Relaxed structures from a DFT study of interstitial Ni in Dy2O3 (Ia-3)

They can include metastable forms and reference structures, such as a clean host or a free molecule. Learned potentials proposed many of the starting structures, and made any amorphous part.

A periodic cell (Dy64NiO96, charge +3, atomic moments summing to 1 μB), relaxed in r2SCAN:
161
Lattice="-10.5989 -10.5989 0 -10.5989 0 -10.5989 0 -10.5989 -10.5989" pbc="T T T"
O -12.378 -12.086 -19.86
O -14.757 -14.33 -19.838
O -17.266 -16.921 -19.717
Dy -13.565 -16.097 -18.59
Ni -13.249 -13.248 -18.548
Dy -12.932 -10.4 -18.507
Dy -16.07 -13.295 -18.286
Dy -10.573 -7.931 -18.187
O -14.393 -11.927 -17.671
O -17.25 -14.903 -17.376
O -9.231 -9.576 -17.379
O -16.949 -19.692 -17.28
O -14.844 -17.377 -17.274
O -11.74 -12.167 -17.259
O -14.119 -14.411 -17.236
O -19.703 -17.278 -16.935
O -12.065 -9.205 -16.886
Dy -13.234 -18.229 -15.883
Dy -15.934 -15.961 -15.863
Dy -18.551 -13.6 -15.882
Dy -10.576 -10.589 -15.858
Dy -7.948 -8.301 -15.902
Dy -13.213 -12.918 -15.734
O -14.406 -19.818 -14.855
O -17.373 -17.257 -14.881
O -14.415 -9.244 -14.895
O -12.111 -14.544 -14.827
O -9.098 -11.971 -14.846
O -14.878 -12.089 -14.557
O -11.643 -17.397 -14.533
O -16.909 -14.419 -14.538
O -9.566 -9.109 -14.527
O -11.638 -6.784 -14.509
O -14.527 -16.94 -14.412
O -19.81 -14.85 -14.401
O -9.232 -14.865 -14.404
O -11.96 -11.654 -14.376
O -6.677 -9.538 -14.404
Dy -15.897 -18.56 -13.581
Dy -10.57 -13.265 -13.562
Dy -2.986 -10.586 -13.275
Dy -12.897 -5.317 -13.258
Dy -18.198 -15.888 -13.244
Dy -12.913 -15.911 -13.222
Dy -13.6 -10.581 -13.239
Dy -8.285 -10.591 -13.24
Dy -10.601 -18.536 -12.917
Dy -15.903 -13.249 -12.898
Dy -5.328 -13.232 -12.936
Dy -10.604 -7.955 -12.903
O -11.971 -20.156 -12.086
O -9.222 -16.959 -12.093
O -14.533 -14.85 -12.101
O -17.286 -11.647 -12.097
O -6.666 -11.632 -12.094
O -11.979 -9.543 -12.11
O -9.239 -6.307 -12.075
O -11.639 -14.414 -11.964
O -20.187 -12.078 -11.96
O -9.555 -12.085 -11.975
O -14.859 -9.114 -11.989
O -4.255 -9.101 -11.965
O -6.361 -6.792 -11.983
O -11.619 -3.809 -11.941
O -17.41 -14.516 -11.651
O -6.8 -14.526 -11.651
O -14.407 -11.97 -11.664
O -3.788 -11.953 -11.67
O -9.109 -9.211 -11.651
O -12.091 -17.278 -11.643
O -12.083 -6.654 -11.602
Dy -13.284 -2.98 -10.763
Dy -7.95 -18.196 -10.595
Dy -15.897 -15.889 -10.597
Dy -10.599 -15.897 -10.591
Dy -13.244 -13.586 -10.595
Dy -18.545 -12.898 -10.616
Dy -7.976 -12.911 -10.619
Dy -15.899 -10.607 -10.601
Dy -10.606 -10.599 -10.597
Dy -5.303 -10.59 -10.6
Dy -13.252 -8.315 -10.613
Dy -2.665 -8.268 -10.614
Dy -7.939 -7.614 -10.597
Dy -10.537 -5.326 -10.637
O -12.096 -11.968 -9.555
O -17.393 -9.219 -9.563
O -6.796 -9.226 -9.554
O -14.432 -6.693 -9.611
O -3.814 -6.661 -9.559
O -9.097 -14.531 -9.548
O -9.136 -3.914 -9.528
O -6.377 -12.103 -9.252
O -9.548 -17.404 -9.217
O -14.854 -14.398 -9.232
O -16.966 -12.095 -9.233
O -11.651 -9.102 -9.231
O -1.054 -9.12 -9.223
O -9.562 -6.783 -9.231
O -11.966 -14.853 -9.102
O -9.234 -11.638 -9.111
O -14.534 -9.554 -9.11
O -3.946 -9.514 -9.075
O -6.682 -6.336 -9.111
O -9.247 -0.995 -9.121
O -12.105 -3.971 -8.826
Dy -10.6 -13.246 -8.286
Dy -15.924 -7.967 -8.311
Dy -5.317 -7.916 -8.282
Dy -10.428 -2.603 -8.212
Dy -7.624 -10.585 -7.964
Dy -2.985 -5.292 -7.951
Dy -8.304 -15.911 -7.95
Dy -18.193 -10.586 -7.949
Dy -12.913 -10.607 -7.947
Dy -8.275 -5.314 -7.934
Dy -10.582 -7.982 -7.617
Dy -5.298 -2.652 -7.612
O -14.532 -11.644 -6.796
O -9.216 -9.562 -6.788
O -11.953 -6.385 -6.824
O -1.364 -6.344 -6.789
O -6.665 -4.26 -6.788
O -9.532 -14.402 -6.665
O -11.643 -12.099 -6.666
O -6.337 -9.115 -6.667
O -4.247 -6.796 -6.668
O -9.522 -3.795 -6.647
O -6.762 -11.984 -6.371
O -6.802 -1.367 -6.35
O -12.085 -9.237 -6.34
O -9.102 -6.672 -6.344
O -3.802 -3.93 -6.343
Dy -10.599 -15.89 -5.298
Dy -13.253 -12.911 -5.303
Dy -15.898 -10.6 -5.308
Dy -10.601 -10.607 -5.301
Dy -5.361 -10.572 -5.261
Dy -7.959 -8.284 -5.301
Dy -2.646 -7.583 -5.285
Dy -10.596 -5.308 -5.298
Dy -5.293 -5.299 -5.302
Dy -7.922 -2.987 -5.28
O -9.088 -11.981 -4.248
O -6.79 -6.687 -4.248
O -1.491 -3.928 -4.235
O -9.538 -9.106 -3.916
O -6.343 -3.813 -3.924
O -4.26 -1.484 -3.934
O -11.964 -11.647 -3.798
O -6.66 -9.591 -3.823
O -3.919 -6.356 -3.788
Dy -10.594 -13.248 -3.001
Dy -5.294 -7.943 -2.996
Dy -8.3 -10.609 -2.655
Dy -7.614 -5.307 -2.659
O -3.938 -4.244 -1.522
O -6.332 -6.789 -1.371
O -9.125 -9.241 -1.018
Dy -10.563 -10.536 -0.035
Dy -5.322 -5.31 -0.04

A periodic cell (Dy32NiO48, charge +1, atomic moments summing to 1 μB), relaxed in r2SCAN with forces of up to 0.31 eV/Å left:
81
Lattice="0 0 -10.5989 0 10.5989 0 10.5989 0 0" pbc="T T T"
Dy 8.037 2.315 -10.579
Dy 2.515 2.992 -10.56
Dy 10.58 5.321 -10.592
Dy 5.278 5.362 -10.55
Dy 7.952 7.599 -10.592
Dy 2.614 8.266 -10.598
Dy 5.305 10.433 -10.565
Dy 10.584 10.571 -10.594
O 3.843 1.41 -9.576
O 6.76 3.913 -9.547
O 1.481 6.665 -9.539
O 9.079 9.224 -9.544
O 9.567 1.481 -9.205
O 0.985 3.817 -9.198
O 6.33 6.806 -9.213
O 4.228 9.071 -9.212
O 6.635 1.081 -9.137
O 3.903 4.232 -9.078
O 9.211 6.344 -9.093
O 1.366 9.55 -9.098
Dy 10.585 7.951 -8.276
Dy 5.292 2.669 -8.165
Dy 2.285 5.298 -7.924
Dy 7.602 5.3 -7.934
Dy 2.982 10.596 -7.944
Dy 8.27 10.597 -7.942
Dy 10.582 2.644 -7.574
Dy 5.281 7.935 -7.58
O 1.368 1.035 -6.792
O 9.209 4.254 -6.781
O 3.912 6.332 -6.781
O 6.648 9.555 -6.803
O 1.026 6.795 -6.657
O 9.534 9.111 -6.674
O 4.231 1.474 -6.646
O 6.352 3.819 -6.632
O 3.775 9.22 -6.35
O 9.089 1.366 -6.335
O 1.48 3.921 -6.324
O 6.784 6.67 -6.34
Dy 2.619 2.294 -5.288
Dy 7.959 2.99 -5.283
Dy 5.291 5.314 -5.282
Dy 10.581 5.299 -5.288
Dy 2.627 7.606 -5.292
Dy 7.945 8.284 -5.302
Dy 5.278 10.563 -5.289
Dy 10.594 10.587 -5.297
O 6.78 1.356 -4.269
O 3.795 3.918 -4.246
O 9.087 6.669 -4.245
O 1.486 9.221 -4.24
O 1.033 1.482 -3.916
O 9.546 3.803 -3.913
O 4.231 6.787 -3.921
O 6.338 9.083 -3.928
O 3.911 1.025 -3.808
O 6.664 4.256 -3.802
O 1.364 6.331 -3.787
O 9.218 9.549 -3.804
Dy 5.294 2.635 -3.088
Dy 10.587 7.944 -2.988
Dy 2.962 5.294 -2.653
Dy 7.62 10.579 -2.667
Dy 8.277 5.295 -2.639
Dy 2.302 10.592 -2.634
Dy 10.585 2.64 -2.313
Dy 5.289 7.921 -2.324
O 9.222 1.035 -1.491
O 1.358 4.246 -1.484
O 6.649 6.33 -1.475
O 3.925 9.52 -1.484
O 6.394 1.5 -1.402
O 9.539 6.798 -1.367
O 1.034 9.089 -1.365
O 4.236 3.749 -1.346
O 6.803 9.204 -1.062
O 1.468 1.36 -1.027
O 9.109 3.933 -1.035
O 3.777 6.646 -1.044
Ni 5.209 2.475 -0.295

A periodic cell (Dy32NiO48, charge +2, atomic moments summing to 1.9 μB), relaxed in r2SCAN:
81
Lattice="0 0 -10.5989 0 10.5989 0 10.5989 0 0" pbc="T T T"
Dy 7.972 2.291 -10.575
Dy 5.319 5.281 -10.582
Dy 2.676 8.275 -10.582
Dy 0.019 10.566 -10.596
Dy 2.644 2.95 -10.461
O 6.806 3.906 -9.555
O 1.49 6.659 -9.593
O 9.139 9.221 -9.582
O 3.809 1.343 -9.523
O 9.595 1.473 -9.237
O 1.017 3.819 -9.244
O 6.333 6.761 -9.236
O 4.274 9.095 -9.221
O 6.694 1.027 -9.111
O 3.938 4.23 -9.099
O 9.239 6.315 -9.134
O 1.394 9.54 -9.108
Dy 5.332 2.625 -8.29
Dy 0.009 7.937 -8.307
Dy 2.308 5.321 -7.97
Dy 7.607 5.292 -7.953
Dy 8.31 10.589 -7.959
Dy 3.01 10.56 -7.942
Dy 10.585 2.657 -7.622
Dy 5.31 7.943 -7.605
O 1.38 1.052 -6.813
O 9.224 4.255 -6.801
O 3.924 6.341 -6.804
O 6.679 9.566 -6.778
O 4.301 1.462 -6.667
O 6.322 3.809 -6.674
O 1.045 6.786 -6.691
O 9.584 9.12 -6.676
O 9.111 1.376 -6.357
O 1.509 3.939 -6.388
O 6.779 6.66 -6.33
O 3.828 9.222 -6.319
Dy 2.674 2.332 -5.451
Dy -0.001 0.001 -5.33
Dy 7.945 2.992 -5.337
Dy 0.005 5.295 -5.311
Dy 5.299 5.315 -5.316
Dy 2.642 7.606 -5.33
Dy 7.962 8.291 -5.308
Dy 5.333 10.58 -5.297
O 9.113 6.675 -4.27
O 1.48 9.229 -4.298
O 6.815 1.362 -4.246
O 3.673 3.88 -4.105
O 9.527 3.79 -3.954
O 1.21 1.625 -3.894
O 4.248 6.799 -3.935
O 6.361 9.092 -3.922
O 6.67 4.284 -3.835
O 1.361 6.372 -3.806
O 9.24 9.577 -3.824
O 3.897 1.193 -3.673
Dy 5.453 2.656 -2.966
Dy 10.578 7.954 -3.007
Ni 2.659 2.642 -2.656
Dy 8.293 5.315 -2.673
Dy 2.35 10.446 -2.672
Dy 2.969 5.436 -2.641
Dy 7.624 10.567 -2.64
Dy 10.463 2.627 -2.346
Dy 5.34 7.927 -2.306
O 1.421 4.09 -1.64
O 9.247 0.998 -1.478
O 6.677 6.304 -1.489
O 3.958 9.509 -1.507
O 6.39 1.493 -1.359
O 4.107 3.657 -1.418
O 9.556 6.788 -1.391
O 1.071 9.083 -1.377
O 1.644 1.403 -1.208
O 9.101 3.92 -1.067
O 3.838 6.652 -1.014
O 6.805 9.206 -1.043
Dy 10.583 5.301 -0.016
Dy 7.955 7.59 -0.006
Dy 5.314 10.586 -0.003

A periodic cell (Dy32NiO48, charge +3, net moment 1 μB), relaxed in HSE06:
81
Lattice="0 0 -10.5989 0 10.5989 0 10.5989 0 0" pbc="T T T"
Dy 2.66 2.997 -10.598
Dy 5.297 10.596 -10.595
O 3.801 1.381 -9.563
O 6.755 3.917 -9.621
O 1.471 6.681 -9.518
O 4.195 9.086 -9.259
O 9.538 1.481 -9.227
O 1.044 3.801 -9.219
O 6.454 6.88 -9.239
O 8.807 9.107 -9.249
O 6.644 1.086 -9.075
O 3.922 4.292 -9.122
O 1.341 9.613 -9.126
O 9.09 6.643 -8.813
Dy 5.253 2.669 -8.3
Dy 0.174 8.005 -8.199
Dy 2.99 0.026 -7.966
Dy 7.642 5.1 -8.002
Dy 8.255 0.197 -7.895
Dy 2.308 5.271 -7.931
Ni 7.949 7.948 -7.949
Dy 5.124 7.89 -7.698
Dy 0.045 2.628 -7.597
O 6.807 9.253 -7.084
O 1.377 1.005 -6.775
O 9.254 4.211 -6.822
O 3.957 6.283 -6.771
O 4.254 1.496 -6.678
O 6.36 3.816 -6.67
O 9.444 9.016 -6.658
O 1.104 6.81 -6.638
O 7.09 6.789 -6.648
O 3.827 9.215 -6.379
O 9.143 1.38 -6.276
O 1.498 3.916 -6.334
Dy 5.24 0.02 -5.28
Dy 2.638 2.3 -5.299
Dy 7.969 2.994 -5.271
Dy 5.281 5.242 -5.266
Dy 0.002 5.3 -5.302
Dy 2.68 7.602 -5.258
Dy 0.018 10.589 -5.261
Dy 7.975 8.267 -5.13
O 6.781 1.361 -4.307
O 3.832 3.926 -4.282
O 9.089 6.647 -4.205
O 1.518 9.213 -4.238
O 6.311 9.12 -3.969
O 1.042 1.486 -3.917
O 9.563 3.811 -3.916
O 4.296 6.774 -3.936
O 3.937 1.015 -3.826
O 6.68 4.246 -3.793
O 1.382 6.331 -3.803
O 9.244 9.535 -3.765
Dy 5.303 2.641 -2.988
Dy 0.034 7.926 -2.97
Dy 7.603 0.035 -2.673
Dy 2.997 5.296 -2.657
Dy 2.302 0.001 -2.642
Dy 8.294 5.262 -2.625
Dy 10.595 2.656 -2.31
Dy 5.264 7.97 -2.329
O 9.217 1.051 -1.505
O 1.361 4.282 -1.472
O 6.653 6.361 -1.533
O 3.916 9.565 -1.495
O 6.335 1.486 -1.382
O 4.256 3.812 -1.381
O 1.002 9.122 -1.362
O 9.586 6.776 -1.33
O 3.78 6.683 -1.061
O 6.808 9.249 -1.093
O 1.466 1.371 -1.016
O 9.117 3.936 -0.991
Dy 7.922 7.629 -0.168
Dy 0.018 0.055 -0.032
Dy 7.928 2.303 -0.028
Dy 0.059 5.277 -0.018
Dy 5.28 5.307 -0.037
Dy 2.618 8.293 -0.04

A periodic cell (Dy32NiO48, charge +2, net moment 2 μB), relaxed in HSE06:
81
Lattice="0 0 -10.5989 0 10.5989 0 10.5989 0 0" pbc="T T T"
Dy 0.031 5.282 -10.585
O 3.812 1.375 -9.572
O 6.78 3.932 -9.604
O 1.521 6.661 -9.543
O 8.969 9.178 -9.399
O 4.226 9.084 -9.256
O 9.546 1.503 -9.236
O 1.062 3.788 -9.22
O 6.516 6.929 -9.193
O 6.659 1.075 -9.1
O 3.942 4.284 -9.121
O 1.368 9.588 -9.134
O 9.196 6.497 -8.967
Dy 5.275 2.659 -8.307
Dy 0.16 7.962 -8.263
Dy 2.994 0.016 -7.975
Dy 7.651 5.141 -7.978
Ni 7.958 7.941 -7.956
Dy 8.267 0.141 -7.934
Dy 2.324 5.266 -7.937
Dy 0.043 2.623 -7.604
Dy 5.158 7.919 -7.649
O 6.721 9.383 -6.945
O 1.376 0.999 -6.791
O 9.259 4.208 -6.812
O 3.95 6.293 -6.777
O 4.257 1.494 -6.692
O 6.371 3.779 -6.676
O 1.093 6.797 -6.655
O 9.401 8.952 -6.719
O 6.948 6.703 -6.513
O 3.798 9.22 -6.369
O 9.137 1.351 -6.308
O 1.507 3.907 -6.339
Dy 5.288 0 -5.327
Dy 2.654 2.288 -5.303
Dy 7.978 2.977 -5.281
Dy 0.012 5.288 -5.304
Dy 5.329 5.27 -5.297
Dy 2.677 7.59 -5.272
Dy 0.019 10.57 -5.286
Dy 7.937 8.248 -5.156
O 6.793 1.358 -4.3
O 3.837 3.923 -4.286
O 1.512 9.205 -4.254
O 9.103 6.64 -4.223
O 1.03 1.463 -3.938
O 9.575 3.794 -3.922
O 4.302 6.775 -3.94
O 6.311 9.119 -3.947
O 3.941 1.012 -3.834
O 6.694 4.239 -3.804
O 1.393 6.324 -3.809
O 9.239 9.528 -3.795
Dy 5.306 2.636 -3.009
Dy 0.034 7.921 -2.991
Dy 7.607 0.025 -2.674
Dy 3.012 5.287 -2.661
Dy 2.307 10.594 -2.652
Dy 8.309 5.258 -2.639
Dy 0.013 2.646 -2.304
Dy 5.284 7.96 -2.322
O 9.223 1.043 -1.509
O 1.377 4.27 -1.479
O 6.679 6.354 -1.518
O 3.925 9.557 -1.503
O 6.342 1.489 -1.391
O 4.288 3.819 -1.375
O 9.606 6.762 -1.365
O 1.016 9.106 -1.373
O 3.806 6.676 -1.059
O 6.814 9.241 -1.09
O 1.481 1.359 -1.027
O 9.124 3.924 -1.013
Dy 7.981 7.633 -0.157
Dy 10.588 0.012 -0.016
Dy 7.939 2.306 -0.032
Dy 2.664 2.994 -0.01
Dy 5.3 5.311 -0.028
Dy 2.641 8.292 -0.041
Dy 5.306 10.593 -0.009

A periodic cell (Dy32NiO48, charge +1, net moment 1 μB), relaxed in HSE06 with forces of up to 0.14 eV/Å left:
81
Lattice="0 0 -10.5989 0 10.5989 0 10.5989 0 0" pbc="T T T"
Dy 7.922 2.287 -10.582
Dy 5.296 5.293 -10.578
Dy 10.553 5.284 -10.559
Dy 7.93 7.617 -10.58
Dy 2.648 8.282 -10.592
Dy 5.287 10.591 -10.587
Dy 10.592 10.57 -10.563
O 1.482 6.656 -9.57
O 3.785 1.37 -9.55
O 6.779 3.913 -9.548
O 9.088 9.219 -9.534
O 1.052 3.784 -9.257
O 9.542 1.483 -9.222
O 6.337 6.788 -9.217
O 4.25 9.095 -9.215
O 6.653 1.028 -9.08
O 3.928 4.237 -9.103
O 9.224 6.327 -9.077
O 1.372 9.547 -9.086
Dy 5.292 2.634 -8.273
Dy 10.596 7.963 -8.303
Dy 2.338 5.3 -7.984
Dy 7.58 5.286 -7.964
Dy 2.989 10.595 -7.936
Dy 8.278 10.593 -7.928
Dy 0.009 2.616 -7.633
Dy 5.305 7.952 -7.603
O 1.369 1.046 -6.792
O 9.212 4.224 -6.835
O 3.939 6.341 -6.803
O 6.673 9.544 -6.775
O 4.233 1.503 -6.656
O 6.366 3.771 -6.657
O 1.082 6.837 -6.696
O 9.548 9.077 -6.662
O 1.479 3.955 -6.376
O 9.107 1.372 -6.334
O 6.815 6.654 -6.341
O 3.808 9.227 -6.332
Dy 10.539 5.367 -5.544
Dy 5.298 0.009 -5.298
Dy 2.626 2.325 -5.287
Dy 7.963 2.989 -5.282
Dy 5.31 5.285 -5.32
Dy 2.68 7.627 -5.299
Dy 7.942 8.276 -5.285
Dy 0.002 10.583 -5.311
O 6.804 1.376 -4.254
O 3.823 3.924 -4.266
O 9.136 6.642 -4.235
O 1.498 9.223 -4.25
O 1.021 1.473 -3.917
O 9.619 3.856 -3.873
O 4.283 6.788 -3.932
O 6.333 9.098 -3.923
O 3.917 1.048 -3.802
O 6.673 4.241 -3.806
O 1.412 6.407 -3.757
O 9.212 9.568 -3.802
Dy 5.302 2.63 -2.993
Ni 0.34 5.047 -3.011
Dy 10.571 8.012 -2.967
Dy 3.103 5.303 -2.648
Dy 8.211 5.306 -2.614
Dy 2.316 10.585 -2.649
Dy 7.579 10.583 -2.643
Dy 10.557 2.501 -2.264
Dy 5.294 7.963 -2.297
O 1.345 4.238 -1.572
O 9.192 0.974 -1.457
O 6.644 6.354 -1.475
O 3.92 9.551 -1.488
O 6.326 1.486 -1.365
O 4.256 3.798 -1.371
O 9.532 6.801 -1.352
O 1.041 9.103 -1.356
O 1.486 1.351 -1.029
O 9.067 3.903 -1.032
O 3.812 6.67 -1.028
O 6.782 9.221 -1.031
Dy 2.66 2.966 -0.002

A periodic cell (Dy32NiO48), relaxed in HSE06:
81
Lattice="0 0 -10.5989 0 10.5989 0 10.5989 0 0" pbc="T T T"
Dy 2.624 2.974 -10.588
O 3.839 1.38 -9.582
O 6.779 3.931 -9.56
O 1.483 6.646 -9.563
O 9.056 9.213 -9.57
O 9.506 1.531 -9.248
O 1.026 3.81 -9.229
O 6.32 6.791 -9.232
O 4.259 9.089 -9.237
O 1.327 9.431 -9.209
O 6.657 1.039 -9.105
O 3.914 4.25 -9.099
O 9.194 6.31 -9.117
Dy 5.305 2.663 -8.301
Dy 10.548 7.888 -8.283
Dy 3.178 0.001 -7.95
Dy 8.289 0.001 -7.95
Dy 7.577 5.3 -7.95
Dy 2.299 5.298 -7.95
Ni 0.768 10.589 -7.94
Dy 10.549 2.706 -7.618
Dy 5.306 7.938 -7.599
O 9.195 4.287 -6.785
O 3.914 6.351 -6.802
O 6.66 9.561 -6.795
O 1.327 1.164 -6.686
O 4.259 1.511 -6.663
O 6.32 3.809 -6.669
O 1.026 6.788 -6.672
O 9.514 9.076 -6.655
O 9.056 1.388 -6.33
O 1.484 3.951 -6.337
O 6.781 6.67 -6.34
O 3.841 9.22 -6.318
Dy 5.31 0.008 -5.279
Dy 2.634 2.331 -5.275
Dy 7.926 3.005 -5.294
Dy 5.274 5.307 -5.297
Dy 10.586 5.305 -5.291
Dy 2.623 7.628 -5.312
Dy 7.926 8.284 -5.292
Dy 10.543 0.011 -5.246
O 9.08 6.668 -4.253
O 1.474 9.238 -4.256
O 6.789 1.383 -4.242
O 3.788 3.94 -4.247
O 1.038 1.507 -3.9
O 9.539 3.802 -3.927
O 4.229 6.806 -3.936
O 6.325 9.102 -3.926
O 3.92 1.054 -3.796
O 6.646 4.266 -3.797
O 1.357 6.349 -3.802
O 9.197 9.541 -3.779
Dy 5.284 2.658 -2.985
Dy 10.584 7.943 -2.992
Dy 7.586 0 -2.65
Dy 2.97 5.3 -2.651
Dy 8.273 5.3 -2.651
Dy 2.297 0 -2.65
Dy 10.582 2.656 -2.308
Dy 5.282 7.942 -2.318
O 9.199 1.056 -1.521
O 1.357 4.25 -1.501
O 6.646 6.335 -1.506
O 3.919 9.545 -1.503
O 6.322 1.495 -1.377
O 4.229 3.794 -1.367
O 9.539 6.796 -1.374
O 1.036 9.095 -1.397
O 3.787 6.66 -1.055
O 6.787 9.217 -1.06
O 1.475 1.363 -1.043
O 9.079 3.932 -1.05
Dy 7.923 2.318 -0.011
Dy 5.274 5.294 -0.006
Dy 10.586 5.293 -0.011
Dy 7.926 7.595 -0.008
Dy 2.633 8.268 -0.026
Dy 5.309 10.591 -0.022
Dy 10.546 10.593 -0.048

A periodic cell (Dy32NiO48, charge +4), relaxed in DD-RSH-CAM with forces of up to 0.24 eV/Å left:
81
Lattice="0 0 -10.5989 0 10.5989 0 10.5989 0 0" pbc="T T T"
Dy 5.308 10.588 -10.584
O 3.811 1.363 -9.551
O 6.812 4.004 -9.58
O 1.463 6.638 -9.518
O 8.752 9.284 -9.459
O 6.4 7.168 -9.262
O 9.526 1.47 -9.196
O 1.065 3.774 -9.23
O 4.229 9.041 -9.229
O 6.653 1.116 -9.087
O 3.941 4.275 -9.128
O 1.329 9.555 -9.095
O 8.983 6.755 -8.958
Dy 5.27 2.672 -8.284
Dy 0.193 7.917 -8.19
Dy 2.978 0.026 -7.956
Ni 7.846 8.061 -7.963
Dy 7.716 5.099 -7.913
Dy 2.333 5.245 -7.933
Dy 8.205 0.273 -7.811
Dy 0.07 2.622 -7.598
Dy 5.054 7.975 -7.521
O 6.667 9.445 -6.91
O 1.383 1.007 -6.783
O 9.288 4.22 -6.807
O 9.322 9 -6.839
O 4.258 1.5 -6.682
O 6.401 3.798 -6.666
O 3.915 6.293 -6.742
O 6.917 6.759 -6.654
O 1.081 6.783 -6.632
O 9.167 1.399 -6.257
O 1.514 3.904 -6.339
O 3.741 9.245 -6.316
Dy 5.277 0.012 -5.294
Dy 2.663 2.291 -5.288
Dy 5.299 5.249 -5.284
Dy 0.036 5.264 -5.262
Dy 0.044 10.593 -5.268
Dy 7.971 2.979 -5.243
Dy 2.655 7.58 -5.224
Dy 7.927 8.257 -5.158
O 6.795 1.359 -4.288
O 3.845 3.922 -4.278
O 9.085 6.637 -4.248
O 1.501 9.204 -4.234
O 1.038 1.45 -3.93
O 9.57 3.789 -3.912
O 4.301 6.77 -3.926
O 6.318 9.109 -3.93
O 3.936 1.022 -3.811
O 6.681 4.236 -3.799
O 1.385 6.326 -3.784
O 9.228 9.522 -3.835
Dy 5.306 2.615 -2.994
Dy 0.032 7.939 -2.999
Dy 7.62 0.029 -2.667
Dy 8.306 5.233 -2.661
Dy 3.007 5.277 -2.668
Dy 2.33 10.582 -2.646
Dy 0.011 2.626 -2.319
Dy 5.272 7.957 -2.312
O 9.236 1.032 -1.478
O 1.388 4.239 -1.492
O 6.677 6.34 -1.495
O 3.923 9.537 -1.468
O 6.353 1.478 -1.373
O 4.273 3.795 -1.38
O 9.636 6.723 -1.401
O 1 9.108 -1.349
O 6.84 9.24 -1.071
O 1.499 1.36 -1.036
O 9.132 3.917 -1.019
O 3.798 6.654 -1.046
Dy 8.016 7.595 -0.298
Dy 0.092 5.23 -0.065
Dy 5.259 5.229 -0.083
Dy 0.07 0.083 -0.015
Dy 7.942 2.312 -0.019
Dy 2.675 2.964 -0.004
Dy 2.63 8.268 -0.024

A periodic cell (Dy32NiO48, charge +3, net moment 1 μB), relaxed in DD-RSH-CAM with forces of up to 0.13 eV/Å left:
81
Lattice="0 0 -10.5989 0 10.5989 0 10.5989 0 0" pbc="T T T"
Dy 5.298 10.595 -10.595
O 3.806 1.381 -9.56
O 6.757 3.917 -9.612
O 1.477 6.681 -9.518
O 4.191 9.09 -9.255
O 8.826 9.109 -9.275
O 9.538 1.477 -9.226
O 1.048 3.802 -9.221
O 6.457 6.884 -9.234
O 6.649 1.085 -9.075
O 3.923 4.287 -9.121
O 1.346 9.611 -9.128
O 9.108 6.63 -8.829
Dy 5.256 2.665 -8.298
Dy 0.183 8.007 -8.2
Dy 2.989 0.029 -7.965
Dy 7.636 5.106 -7.998
Dy 8.261 0.191 -7.899
Dy 2.309 5.268 -7.932
Ni 7.949 7.948 -7.948
Dy 5.115 7.889 -7.697
Dy 0.043 2.632 -7.599
O 6.79 9.266 -7.067
O 1.375 1.01 -6.776
O 9.248 4.212 -6.822
O 3.953 6.285 -6.768
O 4.251 1.495 -6.676
O 6.36 3.82 -6.671
O 9.441 9.012 -6.663
O 1.107 6.806 -6.642
O 7.071 6.787 -6.622
O 3.822 9.215 -6.379
O 9.14 1.38 -6.284
O 1.493 3.916 -6.337
Dy 5.235 0.02 -5.276
Dy 2.634 2.302 -5.298
Dy 7.966 2.992 -5.273
Dy 5.274 5.237 -5.264
Dy 0 5.301 -5.302
Dy 2.677 7.602 -5.257
Dy 0.015 10.583 -5.269
Dy 7.978 8.273 -5.122
O 6.777 1.361 -4.301
O 3.83 3.923 -4.276
O 9.092 6.652 -4.203
O 1.514 9.211 -4.236
O 6.314 9.126 -3.963
O 1.042 1.481 -3.919
O 9.559 3.812 -3.919
O 4.291 6.771 -3.935
O 3.934 1.02 -3.826
O 6.679 4.241 -3.797
O 1.382 6.332 -3.804
O 9.243 9.535 -3.763
Dy 5.301 2.641 -2.983
Dy 0.035 7.927 -2.967
Dy 7.604 0.037 -2.668
Dy 2.996 5.295 -2.654
Dy 2.303 0.002 -2.645
Dy 8.293 5.26 -2.63
Dy 10.596 2.656 -2.315
Dy 5.263 7.969 -2.331
O 9.219 1.056 -1.501
O 1.365 4.277 -1.472
O 6.654 6.361 -1.535
O 3.917 9.563 -1.494
O 6.339 1.485 -1.379
O 4.256 3.816 -1.379
O 1.008 9.125 -1.363
O 9.583 6.77 -1.335
O 3.784 6.685 -1.062
O 6.806 9.244 -1.095
O 1.468 1.374 -1.023
O 9.12 3.936 -0.997
Dy 7.92 7.623 -0.176
Dy 0.025 0.06 -0.034
Dy 7.931 2.305 -0.026
Dy 2.664 2.995 0
Dy 0.064 5.277 -0.023
Dy 5.283 5.313 -0.029
Dy 2.621 8.294 -0.042
